Relaxed structures from a DFT study of As on Ca's site in CaF2 (Fm-3m)

They can include metastable forms and reference structures, such as a clean host or a free molecule. Learned potentials proposed many of the starting structures, and made any amorphous part.

A periodic cell (AsCa19F40, charge -2, atomic moments summing to 0.5 μB), relaxed in r2SCAN with forces of up to 0.15 eV/Å left:
60
Lattice="-2.7192 5.4383 8.1575 8.1575 5.4383 2.7192 -8.1575 5.4383 -2.7192" pbc="T T T"
F -4.031 6.732 -1.315
F -6.624 6.979 -1.193
Ca -2.697 8.174 -0.079
Ca -2.731 2.741 0.046
Ca 0.051 5.431 0.045
Ca -5.466 5.453 -0.008
F -4.093 4.109 1.308
F -1.341 6.804 1.31
F -1.357 4.127 1.368
F 1.339 4.12 1.409
F -6.795 6.813 1.446
F -4.069 6.846 1.354
F 1.353 6.788 1.4
F 4.061 6.805 1.412
F -4.13 9.55 1.397
F 3.973 4.184 1.484
F -1.513 9.385 1.476
F 1.509 9.399 1.484
Ca -0.001 2.7 2.72
Ca -2.69 5.495 2.669
Ca -5.419 8.169 2.747
Ca 0 8.217 2.704
Ca -2.684 10.881 2.699
Ca 2.674 5.478 2.781
F -1.362 6.814 3.985
F -4.004 12.215 4.031
F -1.352 4.105 4.082
F 1.347 4.088 4.111
F -4.055 6.825 4.091
F 1.328 6.846 4.112
F 4.016 6.827 4.099
F -9.396 9.414 4.067
F -6.754 9.515 4.096
F -4.041 9.525 4.104
F -1.339 9.551 4.136
F 1.354 9.555 4.138
F -1.345 12.254 4.149
F 6.663 6.934 4.211
Ca 0.022 5.461 5.44
Ca -2.804 13.63 5.417
Ca -2.672 8.175 5.453
Ca 2.716 8.18 5.488
Ca -5.36 10.912 5.469
Ca -0.008 10.918 5.487
F -0.969 7.164 6.507
F 4.138 9.602 6.605
F 1.484 6.743 6.817
F -4.221 6.854 6.783
F -6.715 9.533 6.782
F -4.034 9.472 6.826
F 1.322 9.544 6.787
F -3.934 12.112 6.849
F -1.351 9.62 6.855
F 1.414 12.227 6.855
F -1.31 12.279 6.85
Ca 0.084 8.17 8.218
Ca 2.749 10.764 8.15
Ca 0.055 13.59 8.218
F 3.086 8.518 8.522
As 5.256 10.672 10.044

A periodic cell (AsCa19F40, charge -2, atomic moments summing to 0.6 μB), relaxed in r2SCAN with forces of up to 0.16 eV/Å left:
60
Lattice="-2.7192 5.4383 8.1575 8.1575 5.4383 2.7192 -8.1575 5.4383 -2.7192" pbc="T T T"
F -6.633 6.95 -1.212
Ca -5.466 5.442 -0.011
Ca -0.004 5.438 0.028
Ca -2.768 8.136 0.04
Ca -2.75 2.732 0.06
F -4.119 4.078 1.329
F -1.384 6.776 1.306
F -1.389 4.12 1.357
F 1.294 4.105 1.402
F 3.941 4.139 1.428
F -6.81 6.799 1.435
F -4.115 6.79 1.378
F 1.327 6.772 1.376
F 4.04 6.795 1.406
F -4.164 9.524 1.378
F -1.539 9.379 1.487
F 1.526 9.378 1.51
Ca -0.01 2.676 2.708
Ca -2.728 5.439 2.704
Ca 2.658 5.454 2.746
Ca -5.456 8.163 2.738
Ca -0.015 8.216 2.684
Ca -2.7 10.876 2.71
F -1.372 6.8 3.919
F -1.349 4.057 4.044
F 1.33 4.079 4.099
F -4.104 6.819 4.063
F 1.319 6.829 4.074
F 3.997 6.785 4.094
F -9.321 9.43 4.076
F -6.743 9.489 4.099
F -4.038 9.504 4.079
F -1.347 9.532 4.14
F -4.007 12.247 4.064
F -1.333 12.216 4.147
F 6.633 6.942 4.233
F 1.343 9.544 4.15
Ca -0.006 5.468 5.401
Ca -2.673 8.125 5.419
Ca -2.724 13.61 5.419
Ca 2.692 8.144 5.451
Ca -5.361 10.849 5.453
Ca -0.013 10.879 5.492
F -0.785 7.34 6.35
F 4.074 9.53 6.657
F 1.533 6.715 6.823
F -4.259 6.883 6.802
F -4.031 9.442 6.813
F -6.72 9.534 6.797
F 1.372 9.504 6.836
F -3.994 12.091 6.789
F -6.732 12.211 6.804
F 1.368 12.214 6.841
F -1.338 12.295 6.839
F -1.361 9.657 6.881
As -2.705 5.445 7.123
Ca 2.731 10.844 8.141
Ca 0.037 8.182 8.217
Ca 0.04 13.583 8.226
F 3.559 8.992 9.093

A periodic cell (AsCa19F40, charge +2, atomic moments summing to 1 μB), relaxed in r2SCAN with forces of up to 0.16 eV/Å left:
60
Lattice="-2.7192 5.4383 8.1575 8.1575 5.4383 2.7192 -8.1575 5.4383 -2.7192" pbc="T T T"
F -6.951 6.65 -1.511
F -4.157 4.066 -1.336
F -4.155 6.809 -1.339
Ca -2.74 2.75 0.013
Ca -5.429 5.438 0.035
Ca -2.737 8.12 0.015
F -1.204 9.663 1.204
F 1.202 9.666 1.201
F -6.8 6.808 1.298
F 1.391 6.83 1.349
F -1.354 4.045 1.391
F 1.393 4.05 1.351
F -4.072 4.09 1.391
F -4.072 6.785 1.391
F -1.354 6.825 1.391
F -4.017 9.503 1.355
Ca 0.017 2.75 2.733
Ca 2.766 5.44 2.709
Ca 0.013 8.12 2.739
Ca -5.44 8.157 2.72
Ca -2.758 10.873 2.729
Ca -2.712 5.436 2.767
F 6.951 6.644 3.919
F -1.385 9.504 4
F 1.357 9.504 4.013
F -1.385 12.248 4
F 1.392 4.089 4.068
F -4.08 6.808 4.139
F 1.392 6.785 4.069
F 4.142 6.807 4.077
F -6.863 9.505 4.077
F -4.113 9.527 4.084
F -4.113 12.222 4.085
F -1.336 4.063 4.152
F -1.338 6.807 4.155
F -9.673 9.664 4.229
Ca 0.036 5.438 5.424
Ca -2.736 8.19 5.417
Ca 2.718 8.155 5.435
Ca -5.488 10.872 5.444
Ca -0.01 10.873 5.387
Ca -2.738 13.562 5.418
F 1.296 6.809 6.798
F -4.114 9.484 6.803
F -1.368 9.486 6.763
F 1.35 9.526 6.762
F 1.35 12.222 6.763
F -4.113 12.265 6.802
F -1.367 12.265 6.762
F -3.927 6.646 6.947
F 4.078 9.503 6.86
F -1.516 6.648 6.953
Ca 0.014 8.189 8.14
Ca 2.706 10.874 8.117
Ca 0.018 13.563 8.139
Ca -2.721 10.874 8.155
F 1.435 9.502 9.493
F 1.434 12.246 9.49
F 4.233 9.665 9.675
As 5.435 10.875 10.872
